According to r²SCAN+rVV10, In2SeS2 (R-3m, rhombohedral) has a mean atomic volume of 23 Å³ per atom. At the r²SCAN-L level, the ruthenium gallium aluminum germanide Ru2GaAlGe (I41/amd, tetragonal) shows a mean atomic volume of 14 Å³ per atom. At the r2SCAN level, ScGaTe2Se (Pnma) shows a mean atomic volume of 29 Å³ per atom. At the r²SCAN+rVV10 level, As2Te3 (Pnn2) shows a mean atomic volume of 31 Å³ per atom. In the lab, As2Te3 (C2/m) shows a volume of 28.25 Å³/atom (diffraction). According to r2SCAN, intermetallic NdErNi (Cmcm, orthorhombic) has a mean atomic volume of 25 Å³ per atom. According to rev-vdW-DF2, NbAlS2I5 (C2/m, monoclinic) has a mean atomic volume of 34 Å³ per atom. According to r²SCAN+U, the cerium nickel oxide CeNi2O4 (P4/nmm, tetragonal) has a mean atomic volume of 11 Å³ per atom. At the r²SCAN+rVV10 level, Sn2OF2 (C2/m, monoclinic) shows a mean atomic volume of 18 Å³ per atom. As measured, Sn2OF2 (C2/m) has a volume of 18.87 Å³/atom (diffraction). According to r2SCAN, intermetallic Y3Ni (Cmcm, orthorhombic) (nonmagnetic calculation) has a mean atomic volume of 27 Å³ per atom. At the r2SCAN level, the cesium gadolinium nickel silicide CsGdNi4Si4 (P4/mmm, tetragonal) shows a mean atomic volume of 19 Å³ per atom. According to r²SCAN+rVV10, CsScSeS (R3m) has a mean atomic volume of 27 Å³ per atom. According to r2SCAN, Hf3Si3As2Te (C2/m, monoclinic) has a mean atomic volume of 19 Å³ per atom. According to r²SCAN+rVV10, the cesium cadmium sulfide Cs2Cd3S4 (Ibam, orthorhombic) has a mean atomic volume of 29 Å³ per atom. According to r2SCAN, Re7CN2 (P63/mmc, hexagonal) has a mean atomic volume of 12 Å³ per atom. According to r2SCAN, Ta3Ag2 (C2/m) has a mean atomic volume of 18 Å³ per atom. At the HSE06 level, the silver copper tantalum oxide AgCuTa2O6 (C2/m, monoclinic) shows a mean atomic volume of 14 Å³ per atom. At the HSE06+D3 level, BaIn2SiSeS5 (P31) shows a mean atomic volume of 25 Å³ per atom. At the r2SCAN level, yttrium orthoaluminate (YAlO3) (Pbcm, orthorhombic) shows a mean atomic volume of 10 Å³ per atom. Experiment gives YAlO3 (P63/mmc) a volume of 12.34 Å³/atom (diffraction). According to HSE06, Bi2GeO5 (Cmc21, orthorhombic) has a mean atomic volume of 15 Å³ per atom. Experimentally, Bi2GeO5 (Cmc21) has a volume of 14.46 Å³/atom (diffraction). At the r²SCAN+rVV10 level, the potassium yttrium sulfide KY3S5 (Cmcm, orthorhombic) shows a mean atomic volume of 25 Å³ per atom. According to r2SCAN, B3AsP2 (Cmc21, orthorhombic) has a mean atomic volume of 12 Å³ per atom. At the r2SCAN level, NaTi2TaN4 (P63/mmc) (no spin) shows a mean atomic volume of 11 Å³ per atom. At the r²SCAN+rVV10 level, the nickel indium antimonide Ni2InSb (P-6m2, hexagonal) shows a mean atomic volume of 17 Å³ per atom. At the r2SCAN level, the gallium niobium oxide Ga2Nb3O8 (Cm, monoclinic) shows a mean atomic volume of 15 Å³ per atom.